Relaxed structures from a DFT study of Mn on B's site in BP (F-43m)

They can include metastable forms and reference structures, such as a clean host or a free molecule. Learned potentials proposed many of the starting structures, and made any amorphous part.

A periodic cell (B26MnP27, charge +4), relaxed in r2SCAN with forces of up to 0.23 eV/Å left:
54
Lattice="-6.8043 0 6.8043 0 6.8043 6.8043 -6.8043 6.8043 0" pbc="T T T"
B -2.291 2.317 0.025
B -4.494 4.509 0.019
B -0.025 2.255 2.25
B -4.559 6.773 2.237
B -2.289 0.025 2.286
B -4.524 2.277 2.273
B -6.763 4.507 2.311
B -2.27 4.536 2.271
P -3.393 3.408 3.42
P -5.661 5.679 3.435
P -7.929 7.936 3.42
B -4.513 0.017 4.51
B -6.768 2.318 4.504
B -2.278 2.261 4.517
B -4.52 4.54 4.525
B -0.013 4.52 4.522
B -9.064 4.551 4.539
B -6.797 6.813 4.544
B -4.534 9.079 4.547
P -5.663 3.432 5.683
P -7.931 5.678 5.682
P -3.413 5.702 5.704
P -10.191 7.93 5.679
P -5.666 7.945 5.687
P -7.924 10.178 5.691
Mn -0.719 6.106 6.082
B -4.554 2.25 6.764
B -2.288 4.514 6.795
B -6.797 4.556 6.803
B -9.061 6.809 6.802
B -4.535 6.827 6.819
B -6.787 9.077 6.817
P -5.663 5.683 7.95
P -7.93 7.942 7.949
P -7.926 3.426 7.952
P -10.183 5.673 7.951
P -12.462 7.955 7.951
P -3.399 7.951 7.959
P -10.225 10.183 7.966
P -5.656 10.207 7.963
P -7.992 12.383 8.103
B -4.541 4.543 9.066
B -6.789 6.82 9.069
B -9.067 9.069 9.066
P -7.921 5.691 10.196
P -5.66 7.948 10.221
P -10.231 7.964 10.19
P -12.452 10.201 10.206
P -7.95 10.212 10.222
P -10.203 12.466 10.213
B -9.095 6.815 11.31
P -8.027 8.122 12.394
P -10.192 10.216 12.48
P -12.326 12.405 12.454

A periodic cell (B26MnP27, charge +4, atomic moments summing to 2.1 μB), relaxed in r2SCAN with forces of up to 0.17 eV/Å left:
54
Lattice="-6.8043 0 6.8043 0 6.8043 6.8043 -6.8043 6.8043 0" pbc="T T T"
Mn -6.805 6.807 0.144
B -2.303 0.031 2.288
B -0.019 2.306 2.289
B -6.783 4.5 2.289
B -4.5 6.776 2.288
P -3.401 3.403 3.406
P -5.674 5.67 3.412
P -7.933 7.941 3.412
B -4.527 0.032 4.513
B -6.779 2.276 4.515
B -2.267 2.27 4.514
B -4.535 4.535 4.514
B -0.024 4.53 4.515
B -6.803 6.805 4.514
B -2.277 6.774 4.513
P -5.67 3.417 5.668
P -7.935 5.673 5.683
P -3.421 5.668 5.667
P -10.186 7.942 5.667
P -5.672 7.937 5.683
P -7.937 10.193 5.668
B -4.5 2.303 6.758
B -6.799 4.54 6.78
B -2.303 4.503 6.758
B -9.068 6.808 6.78
B -4.539 6.803 6.779
B -6.808 9.07 6.78
P -7.935 3.41 7.942
P -10.196 5.669 7.942
P -3.411 7.941 7.942
P -5.672 10.2 7.942
P -5.669 5.672 7.955
P -7.938 7.939 7.955
P -10.206 10.207 7.962
P -12.292 8.116 8.086
P -8.119 12.298 8.086
B -9.07 4.536 9.047
B -4.537 9.075 9.047
B -4.543 4.544 9.071
B -6.804 6.805 9.05
B -9.064 9.067 9.071
P -7.941 5.665 10.201
P -10.199 7.945 10.228
P -5.666 7.945 10.201
P -12.47 10.219 10.229
P -7.941 10.197 10.229
P -10.212 12.471 10.228
B -11.338 9.077 11.333
B -9.073 11.338 11.333
P -8.036 8.029 12.354
P -12.377 12.387 12.356
P -10.206 10.208 12.491
B -9.085 9.087 13.598
B -11.326 11.329 13.598

A periodic cell (B26MnP27), relaxed in r2SCAN with forces of up to 0.11 eV/Å left:
54
Lattice="-6.8043 0 6.8043 0 6.8043 6.8043 -6.8043 6.8043 0" pbc="T T T"
Mn -6.797 6.798 0.035
B -2.281 0.007 2.284
B -0.001 2.283 2.284
B -6.787 4.508 2.284
B -4.506 6.785 2.284
P -3.394 3.396 3.39
P -5.665 5.666 3.392
P -7.927 7.93 3.392
B -9.063 4.53 4.533
B -4.532 4.532 4.533
B -11.321 6.804 4.519
B -6.796 6.798 4.532
B -9.061 9.064 4.533
P -5.667 3.397 5.657
P -7.93 5.665 5.659
P -3.396 5.668 5.657
P -10.195 7.928 5.657
P -5.662 7.932 5.659
P -7.924 10.198 5.657
B -4.511 2.278 6.783
B -6.797 4.53 6.801
B -2.276 4.513 6.782
B -9.066 6.797 6.801
B -4.527 6.799 6.801
B -6.796 9.066 6.801
P -7.932 3.394 7.921
P -10.199 5.66 7.92
P -5.663 5.666 7.926
P -7.929 7.929 7.925
P -3.393 7.936 7.921
P -10.198 10.2 7.928
P -5.66 10.201 7.92
P -12.382 8.016 8.017
P -8.014 12.385 8.017
B -9.062 4.531 9.065
B -6.796 6.798 9.07
B -9.061 9.063 9.068
B -4.531 9.065 9.065
B -11.335 11.337 9.068
P -7.928 5.663 10.194
P -10.193 7.93 10.199
P -5.663 7.932 10.194
P -12.468 10.205 10.198
P -7.928 10.196 10.198
P -10.204 12.47 10.2
B -9.076 6.792 11.323
B -11.333 9.066 11.337
B -6.795 9.08 11.322
B -13.602 11.321 11.322
P -8 8.003 12.398
P -12.398 12.398 12.398
P -10.199 10.2 12.463
B -9.085 9.088 13.592
B -11.311 11.313 13.594

A periodic cell (B26MnP27, atomic moments summing to 1.7 μB), relaxed in r2SCAN with forces of up to 0.13 eV/Å left:
54
Lattice="-6.8043 0 6.8043 0 6.8043 6.8043 -6.8043 6.8043 0" pbc="T T T"
B -2.322 2.323 0.017
B -4.481 4.484 0.017
B -2.277 0.008 2.278
B -4.543 2.262 2.29
B -0.007 2.273 2.272
B -6.796 4.534 2.272
B -2.26 4.545 2.29
B -4.526 6.798 2.278
P -3.401 3.404 3.407
P -5.67 5.673 3.398
P -7.937 7.938 3.398
B -6.812 2.299 4.534
B -9.07 4.538 4.542
B -4.539 4.542 4.545
B -11.309 6.798 4.534
B -6.804 6.806 4.538
B -2.298 6.813 4.534
B -9.068 9.069 4.545
B -4.538 9.073 4.542
B -6.795 11.312 4.535
P -5.674 3.411 5.671
P -7.936 5.672 5.667
P -3.411 5.677 5.672
P -10.196 7.933 5.671
P -5.671 7.939 5.668
P -7.934 10.2 5.671
B -4.52 2.283 6.794
B -6.806 4.541 6.815
B -2.284 4.523 6.794
B -9.065 6.803 6.816
B -4.542 6.808 6.816
B -6.801 9.07 6.815
P -7.943 3.412 7.94
P -10.196 5.667 7.94
P -5.672 5.672 7.945
P -7.935 7.939 7.945
P -3.412 7.944 7.94
P -10.206 10.207 7.937
P -5.665 10.199 7.94
P -12.414 7.991 7.991
P -7.998 12.424 7.991
B -6.804 6.805 9.091
B -9.07 9.075 9.08
B -11.341 11.34 9.08
P -7.929 5.679 10.228
P -10.214 7.938 10.198
P -5.678 7.932 10.228
P -12.48 10.195 10.194
P -7.932 10.22 10.194
P -10.198 12.477 10.198
P -8.105 8.112 12.403
P -12.307 12.303 12.403
P -10.206 10.207 12.478
Mn -6.804 6.806 13.471

A periodic cell (B26MnP27, atomic moments summing to 3.3 μB), relaxed in r2SCAN with forces of up to 0.21 eV/Å left:
54
Lattice="-6.8043 0 6.8043 0 6.8043 6.8043 -6.8043 6.8043 0" pbc="T T T"
B -4.535 2.268 2.266
B -0.008 2.293 2.303
B -6.794 4.514 2.303
B -9.092 6.815 2.303
B -4.515 6.796 2.303
P -3.401 3.403 3.4
P -5.671 5.672 3.41
P -7.936 7.939 3.41
B -9.07 4.538 4.544
B -4.535 4.537 4.549
B -6.804 6.806 4.549
B -9.072 9.074 4.549
B -4.537 9.073 4.544
P -5.677 3.401 5.666
P -7.939 5.671 5.671
P -3.399 5.678 5.667
P -10.208 7.933 5.667
P -5.669 7.94 5.671
P -7.93 10.21 5.666
B -4.535 2.271 6.796
B -6.805 4.536 6.811
B -2.268 4.535 6.795
B -9.075 6.803 6.811
B -4.533 6.808 6.811
B -6.802 9.075 6.811
P -7.94 3.398 7.929
P -10.214 5.669 7.929
P -5.671 5.673 7.933
P -7.936 7.937 7.933
P -3.393 7.942 7.929
P -10.206 10.208 7.943
P -5.668 10.212 7.929
P -12.383 8.034 8.081
P -8.028 12.381 8.081
B -9.072 4.538 9.07
B -4.541 4.543 9.077
B -6.804 6.806 9.075
B -9.066 9.068 9.077
P -7.938 5.67 10.199
P -10.202 7.935 10.207
P -5.669 7.94 10.199
P -12.479 10.211 10.206
P -7.932 10.204 10.206
P -10.209 12.48 10.207
B -6.802 4.513 11.312
B -9.096 6.805 11.312
B -4.511 6.805 11.312
B -6.806 9.098 11.312
P -8.061 8.066 12.341
P -12.351 12.349 12.341
P -10.206 10.207 12.479
Mn -6.804 6.805 13.599
B -9.091 9.095 13.599
B -11.321 11.32 13.599

A periodic cell (B26MnP27, charge -2), relaxed in r2SCAN with forces of up to 0.20 eV/Å left:
54
Lattice="-6.8043 0 6.8043 0 6.8043 6.8043 -6.8043 6.8043 0" pbc="T T T"
B -4.482 4.479 0.017
P -3.401 3.401 3.404
P -5.671 5.673 3.389
P -7.932 7.934 3.383
B -6.828 2.292 4.541
B -9.073 4.535 4.544
B -4.541 4.544 4.544
B -11.293 6.798 4.511
B -6.804 6.804 4.54
B -9.064 9.064 4.547
B -4.534 9.073 4.545
B -6.796 11.289 4.51
P -5.671 3.399 5.667
P -7.936 5.671 5.671
P -3.396 5.674 5.668
P -10.211 7.938 5.667
P -5.67 7.935 5.67
P -7.937 10.21 5.666
B -6.803 4.533 6.813
B -9.078 6.803 6.815
B -4.532 6.805 6.815
B -11.34 9.074 6.815
B -6.801 9.076 6.814
B -9.068 11.343 6.814
P -7.935 3.389 7.935
P -10.216 5.668 7.943
P -5.668 5.669 7.944
P -12.498 7.927 7.919
P -7.938 7.939 7.943
P -3.386 7.936 7.934
P -10.203 10.207 7.922
P -5.667 10.214 7.943
P -7.915 12.499 7.916
B -9.063 4.544 9.082
B -11.349 6.823 9.073
B -6.803 6.804 9.095
B -13.588 9.055 9.065
B -9.075 9.077 9.08
B -4.541 9.063 9.081
B -11.335 11.336 9.081
B -6.822 11.349 9.074
B -9.051 13.589 9.064
P -7.934 5.673 10.231
P -10.214 7.931 10.198
P -5.673 7.937 10.231
P -12.484 10.181 10.182
P -7.93 10.218 10.196
P -10.181 12.486 10.183
B -9.089 6.829 11.346
P -12.248 12.237 12.318
P -8.001 8.011 12.476
P -10.189 10.189 12.486
Mn -6.69 6.705 13.374
B -9.085 9.089 13.594

A periodic cell (B26MnP27, charge -2, atomic moments summing to 1.5 μB), relaxed in r2SCAN with forces of up to 0.11 eV/Å left:
54
Lattice="-6.8043 0 6.8043 0 6.8043 6.8043 -6.8043 6.8043 0" pbc="T T T"
B -6.815 4.535 2.294
B -9.07 6.793 2.292
B -4.537 6.818 2.292
B -6.793 9.076 2.294
P -3.4 3.402 3.406
P -5.671 5.673 3.401
P -7.937 7.938 3.401
B -9.076 4.534 4.542
B -6.804 6.806 4.548
B -4.537 4.54 4.554
B -9.069 9.07 4.556
P -5.672 3.392 5.671
P -7.941 5.668 5.671
P -3.388 5.675 5.672
P -10.22 7.935 5.672
P -5.666 7.942 5.672
P -7.934 10.22 5.671
B -6.804 4.532 6.815
B -9.078 6.805 6.815
B -4.528 6.806 6.816
B -11.348 9.068 6.826
B -6.804 9.078 6.814
B -9.064 11.347 6.827
P -7.937 3.388 7.938
P -10.224 5.673 7.937
P -5.667 5.669 7.943
P -7.939 7.94 7.943
P -3.384 7.938 7.937
P -10.206 10.208 7.924
P -5.671 10.223 7.937
P -12.47 7.952 8.005
P -7.941 12.464 8.005
B -9.069 4.543 9.074
B -6.803 6.805 9.089
B -9.075 9.077 9.082
B -4.54 9.068 9.074
B -11.336 11.337 9.083
P -7.94 5.669 10.217
P -10.21 7.93 10.199
P -5.667 7.942 10.216
P -12.483 10.203 10.199
P -7.928 10.212 10.199
P -10.201 12.486 10.198
B -9.097 6.825 11.322
B -11.336 9.077 11.347
B -6.822 9.102 11.321
B -13.589 11.313 11.321
B -11.314 13.59 11.322
P -8.052 8.064 12.377
P -12.359 12.351 12.377
P -10.206 10.208 12.488
Mn -6.804 6.806 13.504
B -9.094 9.099 13.6
B -11.317 11.316 13.6

A periodic cell (B26MnP27, charge -2, atomic moments summing to 3.3 μB), relaxed in r2SCAN:
54
Lattice="-6.8043 0 6.8043 0 6.8043 6.8043 -6.8043 6.8043 0" pbc="T T T"
B -6.81 4.527 2.289
B -6.797 9.084 2.289
P -3.401 3.403 3.4
P -5.667 5.677 3.387
P -7.94 7.934 3.387
B -6.822 2.298 4.522
B -9.073 4.535 4.539
B -4.54 4.542 4.546
B -6.804 6.805 4.536
B -9.067 9.069 4.547
B -4.535 9.075 4.539
P -5.669 3.393 5.67
P -7.937 5.671 5.668
P -3.394 5.669 5.67
P -10.213 7.942 5.67
P -5.67 7.939 5.668
P -7.939 10.218 5.67
B -6.804 4.531 6.811
B -9.073 6.807 6.811
B -4.534 6.804 6.811
B -11.315 9.097 6.832
B -6.803 9.079 6.811
B -9.097 11.318 6.832
P -7.938 3.389 7.932
P -10.214 5.674 7.934
P -5.67 5.668 7.939
P -7.937 7.942 7.94
P -3.393 7.937 7.934
P -10.206 10.207 7.921
P -5.67 10.222 7.932
P -12.388 8.023 8.04
P -8.024 12.392 8.04
B -9.067 4.541 9.074
B -11.316 6.822 9.1
B -6.803 6.805 9.086
B -9.07 9.078 9.083
B -4.54 9.07 9.073
B -11.342 11.338 9.083
B -9.096 13.593 9.1
P -7.937 5.672 10.217
P -10.2 7.928 10.205
P -5.67 7.939 10.216
P -12.494 10.203 10.2
P -7.917 10.212 10.2
P -10.212 12.488 10.205
B -9.098 6.824 11.329
B -13.59 11.313 11.327
B -11.314 13.592 11.329
P -8.049 8.065 12.36
P -12.362 12.351 12.36
P -10.206 10.207 12.481
Mn -6.804 6.805 13.575
B -9.097 9.094 13.592
B -11.314 11.322 13.592

A periodic cell (B26MnP27, charge -1, atomic moments summing to 2.5 μB), relaxed in r2SCAN with forces of up to 0.16 eV/Å left:
54
Lattice="-6.8043 0 6.8043 0 6.8043 6.8043 -6.8043 6.8043 0" pbc="T T T"
B -6.791 4.526 2.285
B -9.074 6.798 2.29
B -4.519 6.797 2.29
B -6.801 9.07 2.284
P -3.394 3.396 3.398
P -5.658 5.662 3.405
P -7.935 7.934 3.404
B -6.796 6.798 4.54
B -4.525 4.529 4.552
B -9.067 9.067 4.551
P -5.666 3.388 5.668
P -7.932 5.661 5.662
P -3.387 5.67 5.668
P -10.206 7.926 5.668
P -5.66 7.935 5.662
P -7.926 10.208 5.668
B -6.798 4.527 6.807
B -9.065 6.796 6.808
B -4.528 6.8 6.808
B -11.336 9.061 6.814
B -6.794 9.069 6.807
B -9.061 11.339 6.814
P -7.932 3.386 7.927
P -10.207 5.663 7.928
P -5.662 5.662 7.935
P -7.931 7.934 7.935
P -3.385 7.933 7.927
P -10.198 10.2 7.926
P -5.659 10.209 7.928
P -12.433 7.962 8.032
P -7.963 12.437 8.033
B -9.063 4.532 9.068
B -6.796 6.798 9.077
B -9.064 9.069 9.075
B -4.529 9.064 9.068
B -11.333 11.331 9.074
P -7.932 5.663 10.203
P -10.202 7.923 10.191
P -5.661 7.933 10.203
P -12.48 10.191 10.187
P -7.916 10.209 10.187
P -10.194 12.477 10.191
B -9.095 6.808 11.31
B -11.331 9.069 11.336
B -6.804 9.098 11.309
B -13.592 11.302 11.309
B -9.065 11.332 11.336
B -11.301 13.592 11.31
P -8.071 8.084 12.338
P -12.326 12.316 12.338
P -10.199 10.2 12.476
Mn -6.797 6.798 13.496
B -9.095 9.097 13.593
B -11.301 11.303 13.593

A periodic cell (B26MnP27, charge -1, atomic moments summing to 4 μB), relaxed in r2SCAN with forces of up to 0.13 eV/Å left:
54
Lattice="-6.8043 0 6.8043 0 6.8043 6.8043 -6.8043 6.8043 0" pbc="T T T"
Mn -6.798 6.799 0.057
P -3.394 3.396 3.385
P -5.663 5.665 3.384
P -7.928 7.931 3.384
B -4.53 4.532 4.531
B -6.796 6.798 4.529
B -9.062 9.063 4.531
P -5.664 3.392 5.655
P -7.93 5.664 5.658
P -3.389 5.665 5.655
P -10.203 7.931 5.655
P -5.662 7.932 5.658
P -7.929 10.204 5.655
B -6.795 4.528 6.799
B -9.066 6.799 6.799
B -4.526 6.797 6.799
B -11.302 9.1 6.801
B -6.797 9.067 6.799
B -9.095 11.3 6.801
P -7.927 3.388 7.922
P -10.206 5.666 7.922
P -5.662 5.664 7.926
P -7.931 7.932 7.927
P -3.386 7.93 7.922
P -10.198 10.2 7.911
P -5.665 10.207 7.922
P -12.326 8.073 8.065
P -8.07 12.327 8.065
B -9.061 4.532 9.059
B -11.303 6.802 9.098
B -6.796 6.798 9.068
B -13.594 9.095 9.096
B -9.063 9.065 9.071
B -4.531 9.063 9.059
B -11.334 11.335 9.071
B -6.802 11.305 9.096
B -9.094 13.598 9.098
P -7.93 5.663 10.196
P -10.192 7.918 10.201
P -5.662 7.933 10.196
P -12.48 10.206 10.201
P -7.916 10.194 10.201
P -10.204 12.481 10.202
B -9.084 6.81 11.312
B -11.332 9.067 11.339
B -6.809 9.086 11.314
B -13.588 11.314 11.314
B -9.065 11.333 11.339
B -11.313 13.59 11.312
P -8.038 8.041 12.346
P -12.359 12.36 12.347
P -10.199 10.201 12.474
B -9.081 9.084 13.587
B -11.316 11.316 13.587

A periodic cell (B26MnP27, charge +1, atomic moments summing to 1 μB), relaxed in r2SCAN with forces of up to 0.18 eV/Å left:
54
Lattice="-6.8043 0 6.8043 0 6.8043 6.8043 -6.8043 6.8043 0" pbc="T T T"
Mn -6.799 6.805 0.124
B -2.295 0.014 2.295
B -0.008 2.291 2.291
B -6.785 4.511 2.291
B -4.499 6.788 2.294
P -3.396 3.401 3.388
P -5.669 5.676 3.398
P -7.928 7.93 3.398
B -4.526 0.016 4.515
B -6.785 2.277 4.512
B -9.067 4.534 4.541
B -4.533 4.537 4.528
B -6.798 6.803 4.538
B -9.065 9.068 4.528
B -4.531 9.07 4.54
P -5.672 3.409 5.653
P -7.932 5.669 5.662
P -3.406 5.676 5.652
P -10.192 7.93 5.653
P -5.665 7.937 5.663
P -7.927 10.196 5.653
B -9.075 2.274 6.803
B -4.505 2.293 6.76
B -11.327 4.528 6.804
B -6.799 4.535 6.8
B -2.288 4.51 6.76
B -9.066 6.802 6.8
B -4.531 6.803 6.8
B -6.8 9.07 6.8
P -7.93 3.401 7.923
P -10.196 5.67 7.924
P -5.667 5.672 7.923
P -7.931 7.935 7.924
P -3.401 7.936 7.923
P -10.201 10.206 7.943
P -5.668 10.203 7.923
P -12.333 8.068 8.044
P -8.07 12.344 8.044
B -9.067 4.532 9.061
B -4.54 4.541 9.069
B -6.8 6.803 9.063
B -9.059 9.066 9.07
B -4.53 9.074 9.062
P -7.934 5.666 10.181
P -10.188 7.943 10.21
P -5.665 7.94 10.181
P -12.465 10.212 10.207
P -7.937 10.198 10.207
P -10.214 12.466 10.21
B -6.814 4.525 11.316
B -9.072 6.786 11.319
P -7.98 7.988 12.382
P -12.423 12.422 12.383
P -10.202 10.204 12.467

A periodic cell (B26MnP27, charge +1, atomic moments summing to 2.7 μB), relaxed in r2SCAN with forces of up to 0.19 eV/Å left:
54
Lattice="-6.8043 0 6.8043 0 6.8043 6.8043 -6.8043 6.8043 0" pbc="T T T"
B -2.312 2.316 0.013
B -4.491 4.491 0.013
B -2.289 0.02 2.282
B -4.54 2.266 2.283
B -0.012 2.293 2.283
B -6.791 4.513 2.284
B -2.263 4.541 2.283
B -4.514 6.787 2.282
P -3.401 3.403 3.403
P -5.674 5.674 3.399
P -7.933 7.936 3.399
B -6.804 2.294 4.525
B -9.068 4.541 4.544
B -4.54 4.541 4.535
B -11.317 6.811 4.526
B -6.804 6.805 4.536
B -2.29 6.8 4.526
B -9.067 9.07 4.535
B -4.54 9.069 4.544
B -6.803 11.317 4.525
P -5.677 3.417 5.662
P -7.934 5.675 5.669
P -3.415 5.678 5.663
P -10.192 7.933 5.662
P -5.673 7.935 5.669
P -7.93 10.195 5.663
B -4.514 2.292 6.768
B -6.805 4.543 6.81
B -2.289 4.515 6.768
B -9.068 6.803 6.811
B -4.539 6.807 6.811
B -6.802 9.069 6.811
P -7.943 3.416 7.934
P -10.193 5.664 7.934
P -5.674 5.677 7.936
P -7.933 7.934 7.937
P -3.414 7.947 7.934
P -10.206 10.207 7.947
P -5.664 10.195 7.934
P -12.347 8.067 8.051
P -8.065 12.348 8.051
B -4.542 4.542 9.074
B -6.803 6.806 9.084
B -9.066 9.068 9.074
P -7.932 5.675 10.213
P -10.206 7.943 10.205
P -5.675 7.936 10.213
P -12.472 10.206 10.204
P -7.94 10.208 10.205
P -10.206 12.472 10.205
P -8.094 8.099 12.382
P -12.317 12.317 12.382
P -10.206 10.207 12.473
Mn -6.804 6.805 13.589

A periodic cell (B26MnP27, charge +3, atomic moments summing to 2.8 μB), relaxed in r2SCAN with forces of up to 0.30 eV/Å left:
54
Lattice="-6.8043 0 6.8043 0 6.8043 6.8043 -6.8043 6.8043 0" pbc="T T T"
B -2.279 2.295 0.032
B -4.512 4.525 0.03
B -2.283 0.038 2.302
B -4.52 2.286 2.287
B -0.017 2.269 2.262
B -6.771 4.52 2.302
B -2.271 4.537 2.266
B -4.543 6.785 2.257
P -3.39 3.415 3.41
P -5.664 5.684 3.424
P -7.924 7.947 3.424
B -4.511 0.037 4.53
B -6.768 2.295 4.53
B -2.266 2.278 4.535
B -9.066 4.544 4.549
B -4.527 4.54 4.533
B -6.795 6.815 4.551
B -4.53 9.081 4.555
P -5.664 3.432 5.675
P -7.931 5.679 5.676
P -3.451 5.691 5.691
P -10.181 7.944 5.675
P -5.665 7.944 5.682
P -7.917 10.156 5.69
Mn -0.919 5.887 5.9
B -4.548 2.259 6.762
B -6.796 4.555 6.81
B -9.057 6.813 6.809
B -4.533 6.835 6.834
B -6.776 9.074 6.834
B -9.115 11.298 6.822
P -7.926 3.425 7.938
P -10.188 5.682 7.936
P -5.667 5.681 7.941
P -7.93 7.942 7.941
P -12.385 8.036 8.032
P -3.401 7.957 7.956
P -10.223 10.191 7.989
P -5.655 10.208 7.956
P -8.004 12.411 8.106
B -4.538 4.557 9.079
B -6.778 6.832 9.072
B -9.053 9.072 9.079
P -7.926 5.682 10.147
P -10.218 7.973 10.2
P -5.657 7.954 10.208
P -12.444 10.196 10.198
P -7.938 10.213 10.225
P -10.201 12.475 10.223
B -9.095 6.827 11.299
B -13.581 11.319 11.301
P -7.989 8.082 12.426
P -12.335 12.419 12.418
P -10.196 10.218 12.483

A periodic cell (B26MnP27, charge +2, atomic moments summing to 2 μB), relaxed in r2SCAN with forces of up to 0.33 eV/Å left:
54
Lattice="-6.8043 0 6.8043 0 6.8043 6.8043 -6.8043 6.8043 0" pbc="T T T"
B -2.269 2.284 0.027
B -4.522 4.535 0.025
B -2.272 0.036 2.296
B -4.524 2.283 2.287
B -0.007 2.281 2.28
B -6.774 4.534 2.296
B -2.272 4.535 2.264
B -4.528 6.794 2.277
P -3.391 3.414 3.408
P -5.659 5.688 3.419
P -7.921 7.953 3.42
B -4.522 0.034 4.541
B -6.772 2.284 4.541
B -2.269 2.273 4.536
B -4.534 4.537 4.534
B -9.066 4.544 4.551
B -6.795 6.815 4.555
P -5.661 3.421 5.681
P -7.93 5.68 5.676
P -3.46 5.689 5.685
P -10.191 7.948 5.681
P -5.66 7.949 5.677
P -7.92 10.15 5.684
Mn -0.989 5.816 5.843
B -4.537 2.269 6.788
B -6.796 4.551 6.814
B -9.06 6.813 6.813
B -4.535 6.835 6.838
B -6.777 9.075 6.837
B -9.105 11.315 6.822
P -7.922 3.418 7.942
P -10.194 5.686 7.939
P -5.661 5.68 7.942
P -7.932 7.947 7.942
P -12.406 8.013 8.027
P -3.396 7.958 7.954
P -10.214 10.2 7.979
P -5.653 10.214 7.954
P -7.956 12.46 8.054
B -4.53 4.558 9.083
B -6.779 6.83 9.072
B -9.052 9.08 9.084
P -7.922 5.684 10.138
P -10.212 7.966 10.2
P -5.657 7.953 10.21
P -12.448 10.201 10.199
P -7.934 10.217 10.223
P -10.198 12.479 10.222
B -6.774 4.524 11.297
B -9.086 6.827 11.301
B -11.329 9.084 11.36
P -7.966 8.03 12.45
P -12.385 12.442 12.443
P -10.195 10.218 12.484

A periodic cell (B63MnP64, charge +2, atomic moments summing to 2 μB), relaxed in r2SCAN with forces of up to 0.11 eV/Å left:
128
Lattice="-9.0723 0 9.0723 0 9.0723 9.0723 -9.0723 9.0723 0" pbc="T T T"
B -2.291 2.294 0.023
B -4.533 4.532 0.011
B -6.772 6.776 0.019
B -2.307 0.03 2.307
B -4.541 2.273 2.272
B -0.021 2.299 2.296
B -6.802 4.536 2.271
B -2.272 4.54 2.273
B -9.057 6.775 2.304
B -4.534 6.802 2.272
B -6.779 9.062 2.296
P -3.404 3.405 3.403
P -5.67 5.672 3.403
P -7.939 7.943 3.418
P -10.205 10.21 3.421
B -4.537 0.017 4.537
B -6.803 2.272 4.533
B -2.271 2.273 4.541
B -9.062 4.531 4.54
B -4.536 4.537 4.54
B -0.011 4.534 4.535
B -11.338 6.804 4.545
B -6.802 6.801 4.54
B -2.27 6.803 4.535
B -9.073 9.072 4.545
B -4.535 9.067 4.539
B -6.805 11.336 4.542
P -5.671 3.404 5.671
P -7.939 5.674 5.673
P -3.401 5.674 5.671
P -10.206 7.941 5.677
P -5.673 7.94 5.672
P -12.471 10.21 5.674
P -7.939 10.207 5.676
P -10.207 12.474 5.674
B -6.768 0.03 6.768
B -9.053 2.293 6.784
B -4.532 2.272 6.803
B -11.338 4.539 6.808
B -6.802 4.54 6.802
B -2.268 4.536 6.804
B -13.601 6.804 6.807
B -9.072 6.804 6.807
B -4.539 6.803 6.803
B -0.018 6.777 6.772
B -11.34 9.073 6.807
B -6.805 9.071 6.807
B -2.29 9.062 6.784
B -9.073 11.34 6.807
B -4.539 11.336 6.807
B -6.805 13.602 6.806
P -7.939 3.419 7.939
P -10.206 5.675 7.94
P -5.674 5.675 7.937
P -12.47 7.941 7.941
P -7.939 7.94 7.939
P -3.417 7.943 7.938
P -14.725 10.21 7.94
P -10.205 10.207 7.939
P -5.675 10.207 7.94
P -12.47 12.474 7.936
P -7.94 12.472 7.941
P -10.204 14.732 7.941
B -6.78 2.297 9.052
B -9.073 4.543 9.075
B -4.537 4.533 9.06
B -11.34 6.804 9.075
B -6.805 6.805 9.073
B -2.301 6.777 9.054
B -13.603 9.072 9.075
B -9.072 9.072 9.073
B -4.542 9.073 9.074
B -11.339 11.339 9.073
B -6.805 11.34 9.074
B -9.072 13.605 9.074
Mn -9.062 18.073 9.096
P -10.208 3.419 10.209
P -12.473 5.674 10.207
P -7.94 5.676 10.206
P -14.73 7.943 10.209
P -10.206 7.94 10.206
P -5.676 7.942 10.206
P -12.47 10.207 10.206
P -7.939 10.207 10.205
P -3.419 10.212 10.207
P -14.727 12.491 10.217
P -10.205 12.471 10.206
P -5.673 12.475 10.207
P -12.496 14.723 10.216
P -7.941 14.733 10.206
P -16.9 10.335 10.32
P -10.364 16.877 10.361
B -6.806 4.541 11.34
B -9.073 6.805 11.341
B -4.544 6.804 11.34
B -11.339 9.07 11.341
B -6.806 9.073 11.341
B -13.605 11.336 11.341
B -9.071 11.339 11.341
B -11.339 13.602 11.341
P -10.208 5.675 12.472
P -12.473 7.939 12.473
P -7.94 7.942 12.47
P -14.727 10.212 12.491
P -10.206 10.207 12.47
P -5.674 10.211 12.471
P -17 12.491 12.491
P -12.476 12.474 12.477
P -7.937 12.475 12.471
P -14.742 14.741 12.474
P -10.215 14.722 12.498
P -12.497 16.999 12.498
B -6.805 6.804 13.602
B -9.072 9.073 13.604
B -11.339 11.337 13.607
B -13.608 13.608 13.611
P -10.208 7.943 14.73
P -12.487 10.211 14.731
P -7.94 10.211 14.727
P -14.741 12.473 14.742
P -10.214 12.487 14.732
P -17.002 14.724 14.722
P -12.473 14.741 14.744
P -14.722 17 14.722
P -10.306 10.317 16.915
P -16.86 16.88 16.858
P -12.487 12.488 17.003
P -14.722 14.723 17.003
